Q: What does DFT (PBE) give for PrOS [Cmce]?
A: The V/N is 19.2 A^3/atom.

Task: estimate the HSE06 hybrid DFT result for triclinic N$_{2}$S$_{4}$O$_{4}$ [P1].
Answer: theoretical VBM–CBM gap 2.30 eV

Q: What does r2SCAN meta-GGA give for orthorhombic KCu$_{2}$NbS$_{4}$ [Pma2]?
A: The density is 3.16 g/cm3, the formation energy with respect to competing phases is 8 meV per atom and the E$_{coh}$ is 4.35 eV/atom.

Q: What does DFT (PBE) give for hexagonal Cs$_{2}$AgCrCl$_{6}$?
A: The density is 3.63 g/cm3, the formation energy with respect to competing phases is 7 meV per atom and the E$_{coh}$ is 3.09 eV/atom.

Q: What does r2SCAN+U give for NiMnVO5 [C2/c]?
A: The V/N is 11.8 A^3/atom.

Q: What does r2SCAN meta-GGA give for tetragonal TaNbS [P4/nmm]?
A: The V/N is 17.3 A^3/atom.

Task: estimate the r2SCAN meta-GGA result for double perovskite NaLa$_{2}$IrO$_{6}$.
Answer: net spin moment 0.00 Bohr magnetons per atom

Task: estimate the HSE06 hybrid DFT result for BiCdO2I [P4/nmm].
Answer: theoretical VBM–CBM gap 0.00 eV
In the lab, BiCdO2I (alloy, I4/mmm) shows a band gap of 2.52 eV (nanostructure, optical absorption edge).

Q: What does HSE06 hybrid DFT give for VIBr [Pnma]?
A: The theoretical min. direct gap is 3.43 eV.

Task: estimate the r2SCAN meta-GGA result for tetragonal BaEu$_{2}$PdO$_{5}$ [P4/mbm].
Answer: theoretical min. direct gap 0.06 eV

Task: estimate the r2SCAN meta-GGA result for tetragonal BeB$_{2}$O$_{4}$ [I-4].
Answer: net spin moment 0.00 Bohr magnetons per atom

Q: What does HSE06 hybrid DFT give for rhombohedral Lu$_{2}$HfN$_{3}$Br [R-3m]?
A: The theoretical min. direct gap is 3.24 eV.

Q: What does r2SCAN meta-GGA give for orthorhombic UWCN [Pnma] (no spin)?
A: The density is 15.22 g/cm3, the E$_{coh}$ is 7.22 eV/atom and the density of states at the Fermi level is 1.441 per eV per atom.

Task: estimate the r2SCAN+U result for rhombohedral CsVF$_{3}$ [R-3m].
Answer: V/N 16.7 A^3/atom

Task: estimate the HSE06 hybrid DFT result for cubic LiHfIrPb [F-43m].
Answer: theoretical min. direct gap 1.67 eV

Task: estimate the constrained RPA (on PBEsol's bands without spin) result for monoclinic AgSe$_{2}$O$_{5}$ [C2/c].
Answer: on-site Coulomb repulsion U in the frontier d bands from constrained RPA 2.3 eV, U_cRPA/W for the frontier d states 1.68 and ratio of the intersite electron-transfer energy cost to the hopping-induced orbital broadening 1.70

Task: estimate the r2SCAN+rVV10 result for tetragonal Tl$_{2}$CdGeSe$_{4}$ [I-42m].
Answer: net spin moment 0.00 Bohr magnetons per atom

Q: What does r2SCAN meta-GGA give for orthorhombic YFeAsN [Cmcm]?
A: The density is 6.09 g/cm3, the formation energy with respect to competing phases is 119 meV per atom, the E$_{coh}$ is 5.02 eV/atom and the density of states at the Fermi level is 0.16 per eV per atom.

Q: What does r2SCAN meta-GGA give for monoclinic Eu$_{2}$Ta$_{2}$O$_{7}$Cl$_{2}$ [C2/m]?
A: The V/N is 14.5 A^3/atom.

Task: estimate the r2SCANh result for CsCaSb [P4/nmm].
Answer: net spin moment 0.00 Bohr magnetons per atom

Q: What does r2SCAN meta-GGA give for tetragonal NbMnNi$_{2}$Sb$_{2}$ [P-4m2]?
A: The density is 7.97 g/cm3, the formation energy with respect to competing phases is 57 meV per atom, the E$_{coh}$ is 4.32 eV/atom and the density of states at the Fermi level is 0.48 per eV per atom.

Task: estimate the HSE06 hybrid DFT result for trigonal KNi$_{2}$NbO$_{6}$ [P312].
Answer: theoretical VBM–CBM gap 2.76 eV

Q: What does r2SCAN+rVV10 give for monoclinic NaSO$_{3}$F·H$_{2}$O [Cc]?
A: The V/N is 11.7 A^3/atom.

Task: estimate the r2SCAN meta-GGA result for tetragonal MnGe$_{2}$ [I4/mcm].
Answer: net spin moment 0.00 Bohr magnetons per atom

Task: estimate the r2SCAN meta-GGA result for Heusler Ir$_{2}$MnAl.
Answer: magnetization μ_0M (r2SCAN) 0.00 T

Q: What does HSE06 hybrid DFT give for trigonal CaMg$_{3}$I$_{8}$ [P-3m1]?
A: The theoretical VBM–CBM gap is 4.28 eV.

Q: What does r2SCAN meta-GGA give for hexagonal Sc$_{3}$OsBe$_{3}$Si$_{2}$ [P-62m]?
A: The formation energy is -0.44 eV/atom.

Q: What does DFT (PBE) give for LiLaO2 [P21/c]?
A: The density is 5.55 g/cm3.

Q: What does r2SCAN+rVV10 give for tetragonal Gd$_{2}$MgSb$_{4}$ [P-4m2]?
A: The bulk modulus B$_{0}$ is 60 GPa.

Task: estimate the PBE+D3 result for triclinic HgGaCl$_{4}$ [P-1].
Answer: net spin moment 0.00 Bohr magnetons per atom

Task: estimate the r2SCAN meta-GGA result for Na4Au2O [I4/mmm].
Answer: V/N 21.4 A^3/atom

Q: What does r2SCAN+U give for orthorhombic AgCoF$_{4}$ [Cmmm]?
A: The net spin moment is 0.00 Bohr magnetons per atom.